## Ba3Al3N5 (C2/c)
Boltzmann equation in r²SCAN results
coherence fraction κ_C/(κ_P + κ_C) at 300 K from r2SCAN BTE calculations: 21.72 %
mean relative phonon linewidth at 300 K (r2SCAN): 1.7 %

## DyNi4P2 (P42/mnm, #136)
r²SCAN results
300 K resistivity of 8-nm-wide square nanowires from r2SCAN, corrected for spin-orbit interaction where applicable: 49.5 μΩ cm
Drude relaxation time at 300 K (r2SCAN, with any spin-orbit correction): 14.2 fs
ρ_ph(77 K) from Ziman's formula (r2SCAN, with any SOC correction): 5.96 μΩ cm
Drude plasma frequency from r2SCAN, SOC-corrected where applicable: 2.65 eV
temperature coefficient of the phonon-limited resistivity at 300 K (r2SCAN, with any spin-orbit correction): 0.383 % per K
resistivity anisotropy ρ_max/ρ_min (r2SCAN, with any spin-orbit correction): 1.59

## double perovskite Ba2MnMoO6 (Fm-3m)
r²SCAN+U results
remark: without scattering by spins
BTE-calculated LTC along the a axis at 300 K using r2SCAN+U: 3.65 W/mK
r2SCAN+U phonon thermal conductivity in the b direction at 300 K from the Boltzmann transport equation: 3.65 W/mK
κ_ph ∥ c (300 K, BTE, r2SCAN with Hubbard U): 3.65 W/mK
phonon thermal conductivity κ_ph in the direction where it is highest, from the Boltzmann equation with r2SCAN+U at 300 K: 3.65 W/mK
directionally averaged isotopically pure lattice thermal conductivity κ_lat at 300 K from the Boltzmann transport equation with r²SCAN+U: 3.67 W/mK

## BCLa2 (C2/m, #12), (20-1) slab
r²SCAN results
surface energy γ: 0.45 J/m^2

## NiAs-type scandium monotelluride
a calculation of the electrons' pair interaction (RPA screening on LDA's bands) results
Coulomb parameter μ: 0.33

## Bi2SeS2 (R-3m)
a photodiode's simulation (drift-diffusion, with HSE06's gap and carriers and r²SCAN+rVV10's spectrum) results
photodiode 3 dB bandwidth: 13.76 GHz
product of 3 dB bandwidth and QE: 12.07 GHz
saturation photocurrent per unit area: 14393.9 A/cm²
QE at 940 nm: 88 %

## Pd3Se8 (R-3, #148)
r²SCAN with the coupling to phonons results
linear specific heat coefficient γ_el (r2SCAN, incl. any SOC correction): 23.57 mJ/(mol K²)

## La4Al3O10 (I4/mmm)
r²SCAN+rVV10 results
mass density: 6.73 g/cm³
E_compound − E_competing phases: 41 meV atom⁻¹
cohesive energy per atom: 6.93 eV/atom
DOS at E_F: 0.14 per eV per atom

## Fe7Pt6 (R-3m), (10-14) surface
r²SCAN results
vacuum work function: 4.44 eV

## copper(II) chromite (CuCr2O4) (I41/amd, #141)
r²SCAN+U, Reuss's bound at 300 K results
Reuss-averaged bulk modulus at 300 K from r2SCAN with a Hubbard U correction: 174.1 GPa
measured: bulk modulus = 152 GPa (powder, 300 K, diamond-cell X-ray diffraction in helium)

## TiV2O4 (Cmmm), temperature: 300
Boltzmann equation in r²SCAN+U results
remark: without scattering by spins
κ_l,avg at T = 300 K from r²SCAN+U: 12.5 W/mK
κ_lat along the lowest-conductivity axis (T = 300 K, BTE, r²SCAN+U): 8.33 W/mK
lattice thermal conductivity anisotropy κ_max/κ_min at 300 K (r2SCAN+U, BTE): 2.29

## MgBeSe2 (Pna21)
r²SCAN results
ΔE_f: -1.17 eV/atom